First-principles data

Calculations on the (11-20) facet of Hf4C3 (space group #166) (8.2 Å thick film) with MACE-MPA-0 (machine-learned potential) yield a surface energy per unit area of 2.66 J/m2.
With r2SCAN+SOC, we obtain for MgPt3 (space group #221) an average volume per atom of 15.1 Å³ per atom. In the lab, MgPt3 (P4/mmm) shows a volume of 14.00 Å³/atom (diffraction).
With HISS, we obtain for Pd5Sn2 (space group #15) a N(E) within ~0.4 eV of E_F of 0.255 states/eV per atom.
With MACE-MPA-0 (machine-learned potential), we obtain for a neutral Ti vacancy defect (8-fold site) in Ti3MnRh2 (space group #123) (pure-element reservoirs, 24-atom supercell) an E_form of 2.33 eV.
Calculations on Y9In3O2 (space group #164) with HISS yield a N(E) within ~0.4 eV of E_F of 0.711 states/eV per atom.
Calculations on LaCoPb2Si (space group #42) with DFT-HSE06 yield a calculated E_gap of 0.00 eV.
Calculations on the (100) surface of MoGeSi (space group P4/nmm) (5.1 Å film) with DFT-r2SCAN yield a N(E) within ~0.2 eV of E_F of 0.639 states/eV per atom.
With BEEF-vdW, we obtain for Ta2Re5 (space group C2/m) (remark: doubtful: it includes the strain energy of another functional's geometry) a heat of formation of -0.05 eV per atom.
Calculations on the (110) facet of Mn3Co (space group #225) (4.0 Å thick film) with DFT-HSE06 yield an electron work function of 3.65 eV.
Calculations on a neutral Cd vacancy defect (site 3 of 3) in Cd3ZnS4 (space group #9) (32-atom supercell) with DFT-r2SCAN (remark: doubtful: the moment doesn't fit the electron count, so bands are partly filled on this k-mesh) yield a net magnetic moment of the simulation cell (spin only) of 1.685 μ_B and a largest atomic spin magnetic moment of 0.350 μ_B.
With HISS, we obtain for Se on the O site (site 4 of 4) in NaFeSO4F (space group #2) (substitution level 1/16) a calculated largest eigenvalue gap in the neighborhood of the Fermi level of 5.131 eV, a calculated energy gap between occupied and unoccupied states of 5.131 eV, a net magnetic moment of the simulation cell (spin only) of 0.000 μ_B and a largest atomic spin magnetic moment of 3.572 μ_B.
With r2SCAN+SOC, we obtain for Ag on the Ru site in Mo3Ru (space group #223) (substitution level 1/8) a substitution energy of 1.63 eV.
With DFT-HSE06, we obtain for Ag6InSb (space group I4/mmm) a calculated E_gap of 0.00 eV.
With DFT-PBEsol, we obtain for Rb2PdAgF6 (space group I4/mmm) an a of 6.111 Å and a c lattice constant of 8.672 Å.
Calculations on a neutral Mo vacancy defect in Chevrel-phase YMo6Se8 (pure-element reservoirs, 30-atom supercell) with PET-OMat-S (machine-learned potential) yield an E_form of 2.18 eV.
Calculations on the (11-20) facet of tungsten diboride (space group #166) (11.7 Å thick film) with DFT-HSE06 yield an electron work function of 4.43 eV.
With TM, we obtain for MnSb2S4 (space group #2) (remark: not the ground state) a largest atomic spin magnetic moment of 4.305 μ_B.
With HISS, we obtain for a slab model of the (010) surface of HfIn2 (t ≈ 14 Å, outermost In atoms replaced with Cd) a calculated E_gap of 0.00 eV.
Calculations on NbMo2ReS8 (space group #25) with r2SCAN+D3(BJ)-ATM yield a N(E) within ~0.4 eV of E_F of 0.364 states/eV per atom.
With DFT-r2SCAN, we obtain for Nb substituting for Ti (site 1 of 2) in D024 TiPd3 (space group P63/mmc) (1 in 12) a N(E) within ~0.4 eV of E_F of 0.504 states/eV per atom.
Calculations on Sb substituting for Se (site 1 of 3) in Nb2W2S5Se3 (space group Pm) (1 in 6) with r2SCAN+D3(BJ) yield a substitution energy of 2.17 eV.
Calculations on Si substituting for P (site 2 of 4) in Ga4NP2As (space group Cm) (1 in 12) with DFT-r2SCAN yield a substitution energy of 1.89 eV.
Calculations on the (11-20) facet of InAl4P3Sb2 (space group #160) (4.1 Å thick film) with DFT-PBEsol yield a surface energy per unit area of 0.55 J/m2.
With DFT-PBEsol, we obtain for Sc3Al3SiN5 (space group #8) (distant dopant pair) (remark: doubtful: the cells may differ in a second way, such as a distortion that only some of them made, so their differences needn't come from the stated change) a pair binding energy (negative = bound) of -1.372 eV.
Calculations on the (100) facet of actinium oxychloride (space group #129) (4.2 Å thick film) with DFT-HSE06 yield a CBM depth below vacuum of 1.93 eV.
With DFT-PBEsol, we obtain for WIr2Al8 (space group #71) (remark: without LO-TO splitting) a highest Γ-point phonon frequency of 391 1/cm.
With TM, we obtain for Sb on the Sn site in ScRuPtSn (space group #119) (substitution level 1/8) (remark: doubtful: it includes the strain energy of another functional's geometry) a substitution energy of 0.27 eV.
With DFT-r2SCAN, we obtain for the (10-10) facet of Nb4V2Mo3 (space group #164) (3.9 Å thick film) a N(E) within ~0.2 eV of E_F of 1.411 states/eV per atom.
With HSE06+D3(BJ), we obtain for Mg2TeCl2 (space group #166) a calculated largest eigenvalue gap in the neighborhood of the Fermi level of 2.003 eV and a calculated energy gap between occupied and unoccupied states of 2.003 eV.
Calculations on Ge on the Si site (site 1 of 2) in β-diplatinum silicide (5.56% Ge substitution) with HISS yield a N(E) within ~0.4 eV of E_F of 0.143 states/eV per atom.
With DFT-PBEsol, we obtain for a slab model of the (110) surface of BaZn (thickness t ≈ 11 Å) an a of 3.989 Å, a lattice parameter b of 5.641 Å, a ⟨d_NN⟩ of 3.305 Å and a distance between the outermost atomic planes of 8.656 Å.
With DFT-PBEsol, we obtain for TaAuZn2 (space group #65) a N(E) within ~0.4 eV of E_F of 0.370 states/eV per atom, an arithmetic mean of the Voigt and Reuss shear moduli of 54.02 GPa, an isotropic Young's modulus in the Voigt–Reuss–Hill (VRH) scheme of 145.6 GPa, a Voigt-Reuss-Hill Poisson ratio ν_VRH of 0.347, a longitudinal acoustic velocity (polycrystalline average) of 4.106 km s⁻¹ and a shear sound speed (polycrystalline) of 1.986 km s⁻¹.